Co2Pd5Pt4 (P2/m)
functional: r2SCAN
volume: 14.7 Å^3/atom

NiCu (Cm)
functional: r2SCAN
volume: 10.9 Å^3/atom

RbBaPTe4 (P2_1/m)
functional: r2SCAN+rVV10
volume: 38.4 Å^3/atom

LiCuF3 (Cc)
functional: r2SCAN
volume: 10.4 Å^3/atom

K4SnGeSe6 (P1)
functional: r2SCAN+rVV10
volume: 31.7 Å^3/atom

K2UZr2Se6 (C2/m)
functional: r2SCAN+rVV10
volume: 28.7 Å^3/atom

Cu6ZnAl (P-6m2)
functional: r2SCAN
volume: 12.0 Å^3/atom

W2Mo8Cr (C2/m)
functional: r2SCAN
volume: 15.4 Å^3/atom

CaGa2GeO6 (C2/c)
functional: r2SCAN
volume: 13.0 Å^3/atom

CaHfRh4Si4 (P4/mmm)
functional: r2SCAN
volume: 15.8 Å^3/atom

ScGa6Al2 (P2_1/c)
functional: r2SCAN
volume: 17.8 Å^3/atom

RbBa2BiO5 (Immm)
functional: r2SCAN
volume: 19.1 Å^3/atom

SO2 (sulphur dioxide) (Aea2)
functional: r2SCAN+rVV10
volume: 17.0 Å^3/atom
measured: volume 18.45 Å³/atom (143 K, diffraction)

Sc2W2C3 (C2/m)
functional: r2SCAN
volume: 12.9 Å^3/atom

Ba2CeRuO6 (Fm-3m)
functional: r2SCAN
volume: 15.0 Å^3/atom

Pu(PO4)F (Pnma)
functional: r2SCAN
volume: 13.5 Å^3/atom

Sr2CaAu (Pnma)
functional: r2SCAN
volume: 38.4 Å^3/atom

BaLa3Se4 (P6_3/mmc)
functional: r2SCAN+rVV10
volume: 29.7 Å^3/atom

RaSO4 (Pnma)
functional: r2SCAN
volume: 15.5 Å^3/atom

CaFe4Ga8 (I4/mmm)
functional: r2SCAN
volume: 15.0 Å^3/atom

NiIr2O6 (P321)
functional: r2SCAN+U
volume: 10.1 Å^3/atom

BiInSn2Se5 (Cmc2_1)
functional: r2SCAN+rVV10
volume: 27.9 Å^3/atom

C9H18N4O6 (P1)
functional: r2SCAN+rVV10
volume: 8.3 Å^3/atom
measured: volume 8.77 Å³/atom (293 K, diffraction)

Mg16MnAl12 (Cm)
functional: r2SCAN
volume: 19.4 Å^3/atom